DFT results

1. SrHfO3 (Pm-3m), on the lattice of SrRuO3: PET-OMat-S (machine-learned potential) Hill shear modulus 125.7 GPa, isotropic Young's modulus in the Voigt–Reuss–Hill (VRH) scheme 326.8 GPa, C11 557.7 GPa, C12 130.3 GPa, C44 86.75 GPa, Hill-averaged Poisson ratio 0.300; vs lab value: unstrained SrHfO3 (orthorhombic perovskite, Pnma): shear modulus 87.9 GPa (ceramic, 298 K, 91% dense, ultrasonic pulse-echo); unstrained SrHfO3 (perovskite, Pnma): Young's modulus 220 GPa (polycrystal, 91% dense)
2. SnGe2S3 (P-3m1): PBEsol Hill shear modulus 44.82 GPa, isotropic Young's modulus in the Voigt–Reuss–Hill (VRH) scheme 110.1 GPa, C11 122.6 GPa, C12 27.97 GPa, C13 49.82 GPa, C33 108.7 GPa
3. NaHgP (P63mc): PBEsol Hill shear modulus 12.78 GPa, isotropic Young's modulus in the Voigt–Reuss–Hill (VRH) scheme 33.96 GPa, C11 95.63 GPa, C12 48.76 GPa, C13 5.75 GPa, C33 37.74 GPa
4. Ir6AgNi (P-6m2): MACE-MPA-0 (machine-learned potential) Hill shear modulus 100.2 GPa, isotropic Young's modulus in the Voigt–Reuss–Hill (VRH) scheme 269.7 GPa, C11 469.3 GPa, C12 220.0 GPa, C13 203.4 GPa, C33 432.2 GPa
5. In4Al2B2Sb3As5 (P1): PET-OMAD-S+D3(BJ) (machine-learned potential) Hill shear modulus 27.73 GPa, isotropic Young's modulus in the Voigt–Reuss–Hill (VRH) scheme 72.84 GPa, energy relative to the Amm2 ordering 20.43 meV/atom, Hill-averaged Poisson ratio 0.314, Vickers hardness H_V from an empirical formula 4.187 GPa, longitudinal wave velocity of the polycrystalline aggregate 4.298 km/s
6. TaNb2WC4 (R3m): PET-OMAD-S (machine-learned potential) Hill shear modulus 143.0 GPa, isotropic Young's modulus in the Voigt–Reuss–Hill (VRH) scheme 370.1 GPa, C11 480.6 GPa, C12 194.6 GPa, C13 226.3 GPa, C33 443.8 GPa
7. MgHg2S3 (P3m1): r2SCAN Hill shear modulus 15.99 GPa, isotropic Young's modulus in the Voigt–Reuss–Hill (VRH) scheme 43.94 GPa, C11 85.34 GPa, C12 47.62 GPa, C13 41.64 GPa
8. Ta2VN3 (P-6): MACE-MPA-0 (machine-learned potential) Hill shear modulus 68.07 GPa, isotropic Young's modulus in the Voigt–Reuss–Hill (VRH) scheme 186.8 GPa, C11 329.5 GPa, C12 247.9 GPa, C13 149.9 GPa, C33 437.2 GPa
9. ScAlN2 (P4/mmm): PW91 Hill shear modulus 169.2 GPa, isotropic Young's modulus in the Voigt–Reuss–Hill (VRH) scheme 402.4 GPa, C11 467.6 GPa, C12 51.63 GPa, C13 131.7 GPa
10. RuNiAl4 (R-3m): PET-OMat-S (machine-learned potential) Hill shear modulus 36.77 GPa, isotropic Young's modulus in the Voigt–Reuss–Hill (VRH) scheme 99.64 GPa, C11 161.4 GPa, C12 90.18 GPa, C13 88.70 GPa, C33 172.9 GPa
11. bcc Fe, relaxed from bcc: PET-OMat-S (machine-learned potential) Hill shear modulus 81.40 GPa, isotropic Young's modulus in the Voigt–Reuss–Hill (VRH) scheme 199.9 GPa, energy with respect to the hexagonal close-packed structure -58.34 meV/atom, Hill-averaged Poisson ratio 0.228, longitudinal wave velocity of the polycrystalline aggregate 5.326 km/s, polycrystalline shear wave velocity 3.162 km/s; vs lab value: shear modulus 82 GPa (α, 293 K), Young's modulus 197 GPa (298 K), Poisson's ratio 0.28 (welded), longitudinal speed of sound 5900 m/s (298 K), transverse speed of sound 3.23 km/s (293 K, isotropic solid)
12. InTe (P63/mmc): PET-OMAD-S+D3(BJ) (machine-learned potential) Hill shear modulus 14.01 GPa, isotropic Young's modulus in the Voigt–Reuss–Hill (VRH) scheme 36.26 GPa, C11 51.10 GPa, C12 20.96 GPa, C13 16.47 GPa, C33 54.12 GPa
13. TaNbCN (C2): SevenNet-l3i5 (machine-learned potential) Hill shear modulus 139.2 GPa, isotropic Young's modulus in the Voigt–Reuss–Hill (VRH) scheme 365.0 GPa, frequency of the highest optical mode at Γ in the computed cell 655.1 cm⁻¹, energy relative to the Imm2 ordering -1.041 meV/atom, Hill-averaged Poisson ratio 0.311, longitudinal wave velocity of the polycrystalline aggregate 6.807 km/s
14. TlGaTe2 (R-3m): PET-OMAD-S (machine-learned potential) Hill shear modulus 14.16 GPa, isotropic Young's modulus in the Voigt–Reuss–Hill (VRH) scheme 38.33 GPa, C11 61.98 GPa, C12 39.53 GPa, C13 33.59 GPa, C33 56.50 GPa
15. CaCdAsBr (Pmm2): PBE Hill shear modulus 5.47 GPa, isotropic Young's modulus in the Voigt–Reuss–Hill (VRH) scheme 14.84 GPa, Hill-averaged Poisson ratio 0.358, longitudinal wave velocity of the polycrystalline aggregate 2.659 km/s, polycrystalline shear wave velocity 1.251 km/s
16. PtS2 (P-3m1): PBE+D3(BJ) Hill shear modulus 49.33 GPa, isotropic Young's modulus in the Voigt–Reuss–Hill (VRH) scheme 116.7 GPa, C11 231.2 GPa, C12 65.08 GPa, C13 31.69 GPa, C33 38.75 GPa
17. Mg2Cd3STe4 (Cm): PET-MAD-S 1.6 (machine-learned potential) Hill shear modulus 13.38 GPa, isotropic Young's modulus in the Voigt–Reuss–Hill (VRH) scheme 36.10 GPa, Hill-averaged Poisson ratio 0.349, longitudinal wave velocity of the polycrystalline aggregate 3.473 km/s, polycrystalline shear wave velocity 1.671 km/s, elastic Debye temperature θ_D 175.8 K
18. InGa2YN4 (P-42m): SevenNet-0 (machine-learned potential) Hill shear modulus 47.14 GPa, isotropic Young's modulus in the Voigt–Reuss–Hill (VRH) scheme 125.5 GPa, C11 162.3 GPa, C12 101.9 GPa, C13 104.4 GPa, C33 169.3 GPa
19. MnCoS2 (R-3m): PET-OMat-S (machine-learned potential) Hill shear modulus 42.21 GPa, isotropic Young's modulus in the Voigt–Reuss–Hill (VRH) scheme 107.6 GPa, C11 145.8 GPa, C12 53.41 GPa, C13 44.07 GPa, C33 140.5 GPa
20. trigonal Te (P3121): r²SCAN+rVV10 Hill shear modulus 16.07 GPa, isotropic Young's modulus in the Voigt–Reuss–Hill (VRH) scheme 39.35 GPa, C11 32.71 GPa, C12 8.11 GPa, C13 23.07 GPa; vs lab value: shear modulus 16 GPa (trigonal), Young's modulus 41 GPa, C11 32.8 GPa (trigonal, adiabatic), C12 9 GPa (single crystal, 293 K, ultrasonic), C13 26 GPa
21. Mo2AgTe4 (Fd-3m): PET-OMat-S (machine-learned potential) Hill shear modulus 17.69 GPa, isotropic Young's modulus in the Voigt–Reuss–Hill (VRH) scheme 46.64 GPa, C11 66.81 GPa, C12 30.70 GPa, C44 17.46 GPa, Hill-averaged Poisson ratio 0.318
22. SrCa2F6 (P-3m1): PET-MAD-S 1.6 (machine-learned potential) Hill shear modulus 39.05 GPa, isotropic Young's modulus in the Voigt–Reuss–Hill (VRH) scheme 100.8 GPa, C11 128.7 GPa, C12 54.35 GPa, C13 56.64 GPa, C33 131.0 GPa
23. HfTiTe4 (Pc): PET-MAD-S 1.6 (machine-learned potential) Hill shear modulus 25.31 GPa, isotropic Young's modulus in the Voigt–Reuss–Hill (VRH) scheme 67.01 GPa, Hill-averaged Poisson ratio 0.324, longitudinal wave velocity of the polycrystalline aggregate 3.630 km/s, polycrystalline shear wave velocity 1.854 km/s, elastic Debye temperature θ_D 204.4 K
24. CaPbTi2O6 (Pmm2): SevenNet-0 (machine-learned potential) (remark: doubtful: it relaxed to a cell whose proportions differ from the given one's by over 8%) Hill shear modulus 36.63 GPa, isotropic Young's modulus in the Voigt–Reuss–Hill (VRH) scheme 92.73 GPa